compound  symmetry  functional  result  experiment
AlAs₂CsS₅  C2, no. 5  an optimally tuned hybrid (PBE-based, with a spin-orbit correction)  calculated excess of the least direct gap over the band gap, by the optimally tuned hybrid 0.20 eV  -
beta-MnS  F4̄3m, no. 216  PBE  bulk modulus 54 GPa  MnS (alabandite, Fm-3m): bulk modulus 72 GPa (powder, isothermal, static compression)
SiTa₃V₂W  Cmm2, no. 35  r2SCAN  energy of formation -0.24 eV per atom  -
K₂NiO₃  C2/m, no. 12  r2SCAN  density 2.72 g/cm³; energy above competing phases 87 meV/atom; cohesive energy 3.69 eV/atom  -
CoNiSe₂  Pmma, no. 51  r2SCAN  density 7.18 g/cm³; cohesive energy 3.87 eV/atom; states at Fermi level 0.402 per eV per atom  -
Li4Mg3V2N6  C2/m  r²SCAN+rVV10  energy of formation -1.03 eV per atom  -
BCoO₃  R3̄c, no. 167  r²SCAN+U  volume 7.8 Å³ per atom  -
PSeU  P4/nmm, no. 129  r2SCAN  largest atomic moment 1.97 μB; magnetisation 0.36 T  ordered moment 1.35 μB (for U, 4 K, neutron powder diffraction); PSeU (I4/mmm): saturation moment per atom 0.3433 μB (5 K, spontaneous moment from easy-axis magnetisation)